Computed values

With r²SCAN+rVV10, we obtain for Rb2CuGaI6 (P1) a cell volume per atom of 41 Å³ per atom.
Calculations on Cs4O12Pu3 (Immm) with r²SCAN yield a crystal density of 5.95 g/cm³, an energy relative to competing phases of 42 meV/atom and a cohesive energy per atom of 4.83 eV atom⁻¹.
With r²SCAN, we obtain for EuWN2H (P4/mmm) a cell volume per atom of 12 Å³ per atom.
Calculations on Cs2Ag2GeS4 (Fddd) with r²SCAN+rVV10 yield a crystal density of 4.03 g/cm³, an energy relative to competing phases of 100 meV/atom and a cohesive energy per atom of 3.42 eV atom⁻¹.
Calculations on (C4H8O2)(Cl2) (C2/m) with r²SCAN+D4 yield an E_f of -0.3 eV atom⁻¹.
Calculations on AuCd2GaO4 (P-3m1) with r²SCAN yield a cell volume per atom of 14 Å³ per atom.
Calculations on PS4Tl3 (C2/m) with r²SCAN+rVV10 yield a calculated band gap of 2.1 eV. As measured, PS4Tl3 (Pnma) has a band gap of 2.2 eV (from P K emission and absorption edges, error 0.3 eV, X-ray emission and absorption).
Calculations on BC2Re6 (P6_3/mmc) with r²SCAN yield a calculated band gap of 0.0 eV.
Calculations on Mo4O13Sr3 (I4/mmm) with r²SCAN yield a net magnetic moment μ of 0.0 μ_B/atom.
Calculations on Mo8O25Rb2 (C2/m) with r²SCAN+rVV10 yield an E_f of -2.1 eV atom⁻¹.
Calculations on Al2La2MgTi (C2/m) with r²SCAN yield a net magnetic moment μ of 0.0 μ_B/atom.
With PBEsol+DMFT at 600 K, we obtain for FeO4Ru (I4_1md) (double counting: following, kelvin: 600) a share of the density of states projected onto magnetic ions at the poorer edge of that gap of 0.0 %.
Calculations on Al2O5Sr2 (Ima2) with r²SCAN yield a net magnetic moment μ of 0.0 μ_B/atom.
Calculations on CaMg5N4 (P-3m1) with HSE06 yield a calculated band gap of 3.0 eV.
With HSE06, we obtain for alpha-N3Rb a calculated band gap of 5.5 eV.
Calculations on Au2CsLiS2 (Cmme) with r²SCAN+rVV10 yield a crystal density of 6.62 g/cm³ and a cohesive energy per atom of 3.52 eV atom⁻¹.
With the RPA on formation and cohesion (on PBEsol's orbitals), we obtain for CaSn3 (Pm-3m) a RPA cohesive energy of 3.07 eV atom⁻¹.
Calculations on orthorhombic BiFeO3 with HSE06 yield a cell volume per atom of 12 Å³ per atom. Experimentally, BiFeO3 (R3c) has a volume of 12.47 Å³/atom (295 K, diffraction).
Calculations on K2O3SW (C2/m) with HSE06 yield a calculated band gap of 4.6 eV.
With r²SCAN, we obtain for Co2O7Si2 (P-31m) a shear modulus μ of 84 GPa and a Young's modulus of 220 GPa.
Calculations on ClF7Ge2 (Cm) with r²SCAN+D4 yield a crystal density of 2.99 g/cm³.
With r²SCAN, we obtain for TiZn (Fd-3m) an E_f of -0.1 eV atom⁻¹.
With r²SCAN+rVV10, we obtain for AgAuK2 (Fm-3m) a crystal density of 5.30 g/cm³, an energy relative to competing phases of 125 meV/atom, a cohesive energy per atom of 2.23 eV atom⁻¹ and a DOS at EF of 0.09 per eV per atom.
Calculations on F3O5P3 (P1) with r²SCAN+D4 yield a net magnetic moment μ of 0.0 μ_B/atom.
With r²SCAN+rVV10, we obtain for BaMgSiS4 (P-42m) a cell volume per atom of 26 Å³ per atom.
Calculations on F2O4Pb2Se (C2/c) with r²SCAN+rVV10 yield a cell volume per atom of 15 Å³ per atom.
With HSE06, we obtain for BrI2Pd (C2/c) a calculated direct gap Eg^dir of 0.55 eV.
Calculations on AgLiO (I4/mmm) with HSE06 yield a calculated band gap of 2.4 eV.
With r²SCAN, we obtain for CsO8P2Ru (P-3) a maximum atomic magnetic moment μ_max of 1.49 Bohr magnetons, a μ_0M_s of 0.00 T and a FM stabilisation energy against the most favourable competing order of -32.9 meV per magnetic atom.
Calculations on F5NRb2W (I4mm) (gap: HSE06, wavelength: 589, thickness: 500) with an independent-particle absorption spectrum (r²SCAN, shifted to HSE06's gap) yield a calculated absorption onset offset E_onset − Eg of 0.44 eV, an α at λ = 589 nm of 0.00 per μm, a theoretical maximum solar cell efficiency for a film 500 nm thick of 0.0 %, a real part of the complex refractive index at 589 nm of 1.58, a birefringence at 589 nm of 0.194 and an Abbe no. of 48.8.
With HSE06, we obtain for Ti2FeNiSb2 (P-4m2) a calculated band gap of 0.8 eV.
With r²SCAN+rVV10, we obtain for WTe2 (R-3m) a net magnetic moment μ of 0.0 μ_B/atom.